Simulation summary

Q: What does PBE0 give for CaNb2O6 in Pbcn (remark: of the electrons alone, at long wavelengths)?
A: The index of refraction is 2.01 and the optical birefringence is 0.103.
As measured, CaNb2O6 (Pbcn) has a refractive index of 2.1 (fersmite, single crystal, middle principal value).

Task: estimate the r²SCAN result for cubic SrF2 in Fm-3m (on the r2SCAN+D4 structure) (remark: of the electrons alone, at long wavelengths).
Answer: index of refraction 1.47 and optical birefringence 0.000
In experiments on SrF2 (Fm-3m), the refractive index is 1.429 (at 2000 nm).

Task: estimate the HSEsol result for perovskite ScNdO$_{3}$ (remark: of the electrons alone, at long wavelengths).
Answer: index of refraction 2.07 and optical birefringence 0.0489
Experiment gives ScNdO3 (Pnma) a refractive index of 2.15 (film, ellipsometry at 400 nm).

Q: What does HSE06+D3 give for LiFePO4 in Pnma (remark: D3 may have made this false; of the electrons alone, at long wavelengths)?
A: The index of refraction is 1.71 and the optical birefringence is 0.00988.
In the lab, LiFePO4 (Pnma) shows a refractive index of 1.695 (triphylite, at 589 nm, middle principal value) and a size of the birefringence of 0.008 (triphylite).